Computed values

Q: What does GW (G0W0 from PBE) give for AgBr (F-43m, #216)?
A: The calculated band gap is 2.23 eV.
In experiments on AgBr (rock-salt, Fm-3m), the band gap is 2.7 eV.

Task: estimate the r2SCAN result for CaCl2-type PtO2 (+2.4% biaxial strain in the (001) plane, other dimensions held).
Answer: calculated band gap 0.68 eV
As measured, PtO2 (P-3m1) has a band gap of 1.8 eV (nanostructure, quoted from Jin et al.).

Q: What does PBEsol give for Ag3Cu2NiSn2 (Pmm2, #25) (-2.25% biaxial strain in the (001) plane, other dimensions held)?
A: The calculated band gap is 0.00 eV.

Task: estimate the HSE06@PBE result for ordered ZnS0.5Se0.5 (P-4m2, #115) (+2% biaxial strain in the (001) plane).
Answer: calculated band gap 2.40 eV

Task: estimate the HSE06@PBE result for zinc-blende BeSe (-2% uniaxial strain along [110]).
Answer: calculated band gap 3.24 eV
Experimentally, unstrained BeSe (F-43m) has a band gap of 4.0 eV.

Task: estimate the PBEsol result for Cr2HfTiN4 (P2/m, #10) (+2.4% shear strain between [100] and [010]) (remark: doubtful).
Answer: calculated band gap 0.00 eV

Q: What does PBE give for defect chalcopyrite CdIn2Te4 (I-4)?
A: The calculated band gap is 0.82 eV.
In the lab, CdIn2Te4 (I-4) shows a band gap of 1.2 eV (295 K, photocurrent spectroscopy).

Q: What does PBE0 give for Ba2BiTaO6 (I4/m, #87)?
A: The calculated band gap is 4.44 eV.
In experiments on Ba2BiTaO6 (R-3), the band gap is 3.2 eV (film, 40 nm, optical absorption).

Q: What does PBEsol give for Rb2InGaSe4 (I-42m, #121)?
A: The calculated band gap is 1.91 eV.

Task: estimate the optB88-vdW result for IrO2 (P42/mnm).
Answer: calculated band gap 0.00 eV
In experiments on it, the band gap is 0 eV (rutile, metallic, no gap).

Task: estimate the PBEsol result for TiWSi (P-62m, #189).
Answer: calculated band gap 0.00 eV

Q: What does PBE give for wurtzite AlN (at 12 GPa)?
A: The calculated band gap is 4.47 eV.
Measurements on AlN (adamantine, P63mc) at ambient pressure find a band gap of 6.2 eV (300 K).

Q: What does PBEsol give for AgLi6BiO6 (R-3m, #166)?
A: The calculated band gap is 0.56 eV.

Q: What does HSE06@PBE give for ordered Ga0.75Al0.25As (P-4m2, #115)?
A: The calculated band gap is 1.23 eV.
Measurements on Ga0.75Al0.25As (alloy, F-43m) find a band gap of 1.81 eV (film, 300 K, direct, reflectivity).

Q: What does HSE06@PBE give for Na2BaMgP2O8 (P-3m1, #164)?
A: The calculated band gap is 6.87 eV.

Q: What does optB86b-vdW give for a 2D sheet of VWMoS6 (on the lattice of NbWMoS6)?
A: The calculated band gap is 0.00 eV.

Q: What does PW91 give for CsCl (Pm-3m, #221) (on the lattice of CsBr)?
A: The calculated band gap is 4.54 eV.
Experiment gives unstrained CsCl (CsCl type, Pm-3m) a band gap of 8.3 eV (mostly low-temperature values).

Task: estimate the r2SCAN result for ordered AuIn1.5Al0.5 (Cmmm, #65).
Answer: calculated band gap 0.00 eV

Task: estimate the PBE result for AlYO3 (P3m1, #156) (at 6 GPa).
Answer: calculated band gap 3.31 eV

Task: estimate the PBE result for InGaS3 (R-3, #148) (-0.75% uniaxial strain along [0001]).
Answer: calculated band gap 0.28 eV
As measured, unstrained InGaS3 (P61) has a band gap of 2.73 eV (imaging spectroscopic ellipsometry).

Q: What does PBE give for ScAl3B2N6 (P3m1, #156) (at 16 GPa)?
A: The calculated band gap is 2.53 eV.

Q: What does LDA give for Ga5AlBi6 (P3m1)?
A: The calculated band gap is 0.00 eV.

Q: What does SCAN give for rock-salt NaBr (Fm-3m)?
A: The calculated band gap is 5.04 eV.
In experiments on it, the band gap is 7.4 eV.

Task: estimate the revPBE result for a sheet of SnSSe.
Answer: calculated band gap 0.22 eV